Q: What does r2SCAN+rVV10 give for Na2Mn2VTe6 [C2/m]?
A: The average volume per atom is 28 A^3/atom.

Task: estimate the r²SCAN result for Sc3Rh2PdSn3 [P-62m].
Answer: average volume per atom 19 A^3/atom

Q: What does r²SCAN give for ScMg3In4 [I4/mmm]?
A: The average volume per atom is 22 A^3/atom.

Task: estimate the r2SCAN+rVV10 result for Rb2PaCl6 [P-3m1].
Answer: average volume per atom 30 A^3/atom

Q: What does r²SCAN give for Y2AgSi3 [Imm2]?
A: The average volume per atom is 20 A^3/atom.

Task: estimate the r²SCAN result for Ba2Pt4SnAs3 [P-4m2].
Answer: average volume per atom 22 A^3/atom

Q: What does r²SCAN give for AcGeBO5 [P3121]?
A: The average volume per atom is 13 A^3/atom.

Experiment gives Ba3InCl3F6 (P63/m) a volume of 20.28 Å³/atom (293 K, diffraction).
Task: estimate the r²SCAN result for Ba3InCl3F6 [P63/m].
Answer: average volume per atom 20 A^3/atom

Task: estimate the r2SCAN+rVV10 result for VSe2 [R3m].
Answer: average volume per atom 21 A^3/atom

Q: What does r²SCAN give for Ba3CaP2N6 [P-3m1]?
A: The average volume per atom is 19 A^3/atom.

Q: What does r²SCAN give for BaAg3Ga2 [C2/m]?
A: The average volume per atom is 23 A^3/atom.

Q: What does r2SCAN+U give for Ni2HfGeO6 [R3]?
A: The average volume per atom is 10 A^3/atom.

Task: estimate the r2SCAN+rVV10 result for Cs2CaCdCl6 [Fm-3m].
Answer: average volume per atom 30 A^3/atom

Q: What does r2SCAN+U+rVV10 give for CoAsO4 [C2/m]?
A: The average volume per atom is 10 A^3/atom.

Task: estimate the r²SCAN result for Sr2IrAu3Ga4 [P-4m2].
Answer: average volume per atom 21 A^3/atom

Q: What does r²SCAN give for Y2Cu3AuGe4 [P-4m2]?
A: The average volume per atom is 18 A^3/atom.

Task: estimate the r²SCAN result for TlAcTeO6 [P-31c].
Answer: average volume per atom 16 A^3/atom

Task: estimate the r²SCAN result for KPtF6 [R-3m].
Answer: average volume per atom 15 A^3/atom

Task: estimate the r²SCAN result for La5Zn4Al [P4/mmm].
Answer: average volume per atom 27 A^3/atom

Q: What does r2SCAN+U give for Rb2UI4Cl2 [C2/m]?
A: The average volume per atom is 41 A^3/atom.

Task: estimate the r²SCAN result for Np2Tc3Ge4 [P21/c].
Answer: average volume per atom 18 A^3/atom

Task: estimate the r²SCAN result for YMg2Ni [Cmcm].
Answer: average volume per atom 21 A^3/atom

Experiment gives AlTaO4 (C2/m) a volume of 11.73 Å³/atom (diffraction).
Task: estimate the r²SCAN result for AlTaO4 [Pnc2].
Answer: average volume per atom 10 A^3/atom

Task: estimate the r²SCAN result for Rb6RhF12 [P-1].
Answer: average volume per atom 19 A^3/atom

Q: What does r2SCAN+rVV10 give for Cs2Co2PdSe4 [Fmmm]?
A: The average volume per atom is 27 A^3/atom.

Task: estimate the r²SCAN result for Sr3Rh2O6 [R-3c].
Answer: average volume per atom 13 A^3/atom

Task: estimate the r2SCAN+rVV10 result for Y2GeSe [I41/amd].
Answer: average volume per atom 25 A^3/atom

Q: What does r²SCAN give for K2CaNb2O7 [I4/mmm]?
A: The average volume per atom is 14 A^3/atom.

Q: What does r²SCAN give for VWFe2 [P4/mmm]?
A: The average volume per atom is 13 A^3/atom.

Q: What does r2SCAN+rVV10 give for Rb2Sc2USe6 [C2/m]?
A: The average volume per atom is 30 A^3/atom.

Task: estimate the r²SCAN result for Ag8Te3Se [P1].
Answer: average volume per atom 23 A^3/atom

Q: What does r2SCAN+U give for Sr5FeMo4O15 [P1]?
A: The average volume per atom is 13 A^3/atom.